{"formula": "YMoN3", "sg": "Pmc21", "xc": "PET-OMat-S+D3(BJ) (machine-learned potential)", "atomic volume [Å³ per atom]": 12.8}
{"formula": "Y-Ni-Al compound YNiAl5", "sg": "#123", "xc": "MACE-MPA-0 (machine-learned potential)", "atomic volume [Å³ per atom]": 17.3}
{"formula": "Ba-Zn-Al compound Ba2ZnAl", "sg": "#123", "xc": "r2SCAN", "atomic volume [Å³ per atom]": 35.3}
{"formula": "C4SiGe3", "sg": "R3m", "xc": "PBEsol", "atomic volume [Å³ per atom]": 12.3}
{"formula": "titanium tin telluride TiSn2Te6", "sg": "#162", "xc": "LDA", "remark": "doubtful: it relaxed to a cell whose proportions differ from the given one's by over 8%", "atomic volume [Å³ per atom]": 29.1}
{"formula": "WN2", "sg": "P-6m2", "case": "-1.2% biaxial strain in the (10-10) plane", "experiment": "unstrained WN2 (R-3m): volume 13.18 Å³/atom (diffraction)", "xc": "PET-OMAD-S (machine-learned potential)", "atomic volume [Å³ per atom]": 9.3}
{"formula": "cesium potassium aluminum chloride Cs2KAlCl6", "sg": "#225", "xc": "optB88-vdW", "atomic volume [Å³ per atom]": 29.6}
{"formula": "B1 BaTe", "case": "-0.75% biaxial strain in the (001) plane", "experiment": "unstrained BaTe (Fm-3m): volume 42.62 Å³/atom (diffraction)", "xc": "LDA", "atomic volume [Å³ per atom]": 39.7}
{"formula": "Be2Cd3S3Se2", "sg": "#160", "xc": "PBEsol", "atomic volume [Å³ per atom]": 21.5}
{"formula": "Sr-Ti-Pt-Ga compound SrTiPt2Ga", "sg": "#119", "case": "-1% biaxial strain in the (001) plane", "xc": "HSE06", "atomic volume [Å³ per atom]": 20.0}
{"formula": "strontium aluminum titanium oxide SrAl2TiO6", "sg": "#148", "xc": "r2SCAN", "atomic volume [Å³ per atom]": 12.6}
{"formula": "YRu2B2", "sg": "I4/mmm", "xc": "r2SCAN", "atomic volume [Å³ per atom]": 14.8}
{"formula": "AgBC4N4", "sg": "#215", "case": "-2% uniaxial strain along [001]", "xc": "PBEsol", "atomic volume [Å³ per atom]": 18.4}
{"formula": "AlC2PV4", "sg": "#187", "xc": "PET-OMAD-S (machine-learned potential)", "atomic volume [Å³ per atom]": 11.3}
{"formula": "L12 Pt3Ti", "experiment": "volume 14.80 Å³/atom (diffraction)", "xc": "rSCAN", "atomic volume [Å³ per atom]": 15.1}
{"formula": "Al2Ir2MgNiZr3", "sg": "#38", "xc": "AM05", "atomic volume [Å³ per atom]": 16.9}
{"formula": "D022 MoNi3", "experiment": "MoNi3 (Pmmn): volume 11.90 Å³/atom (diffraction)", "xc": "OFR2", "atomic volume [Å³ per atom]": 11.5}
{"formula": "ordered Ga0.75Al0.25P", "sg": "#115", "case": "-0.75% biaxial strain in the (001) plane", "xc": "r2SCAN", "atomic volume [Å³ per atom]": 20.1}
{"formula": "ordered Hf0.5Zr0.5RuBi", "sg": "#115", "xc": "HSE06", "atomic volume [Å³ per atom]": 21.7}
{"formula": "rock salt AsIn", "experiment": "AsIn (F-43m): volume 27.79 Å³/atom (diffraction)", "xc": "PBEsol", "atomic volume [Å³ per atom]": 22.6}
{"formula": "copper silicide Cu3Si", "sg": "#123", "xc": "LDA", "atomic volume [Å³ per atom]": 11.4}
{"formula": "V-Ni-Al compound VNi2Al3", "sg": "#123", "xc": "r2SCAN", "atomic volume [Å³ per atom]": 12.5}
{"formula": "cesium rubidium gallium fluoride Cs2RbGaF6", "sg": "#12", "xc": "PBEsol", "atomic volume [Å³ per atom]": 19.0}
{"formula": "Hg3SSe2", "sg": "#156", "case": "-2.4% uniaxial strain along [11-20]", "xc": "Stillinger-Weber (force field)", "atomic volume [Å³ per atom]": 26.9}
{"formula": "magnesium indium gallium sulfide MgInGa4S8", "sg": "#216", "case": "-1% uniaxial strain along [111]", "xc": "r2SCAN", "atomic volume [Å³ per atom]": 20.0}
{"formula": "NaO4RbSe", "sg": "#82", "xc": "SevenNet-l3i5 (machine-learned potential)", "atomic volume [Å³ per atom]": 22.7}
{"formula": "CaOSZn", "sg": "#186", "case": "+0.75% uniaxial strain along [11-20]", "xc": "r2SCAN", "atomic volume [Å³ per atom]": 17.3}
{"formula": "ordered YTa0.5Nb0.5O4", "sg": "#3", "xc": "HSE06", "atomic volume [Å³ per atom]": 12.2}
{"formula": "copper bismuth titanium sulfide CuBiTiS4", "sg": "#74", "xc": "HSE06", "atomic volume [Å³ per atom]": 21.0}
{"formula": "ordered AlAs0.75Sb0.25", "sg": "#25", "xc": "r2SCAN", "atomic volume [Å³ per atom]": 24.4}
{"formula": "palladium indium selenide Pd5InSe", "sg": "#123", "xc": "r2SCAN", "atomic volume [Å³ per atom]": 16.5}
{"formula": "Cs4Mg2Cd2AsP3", "sg": "Fmm2", "xc": "r2SCAN", "atomic volume [Å³ per atom]": 30.1}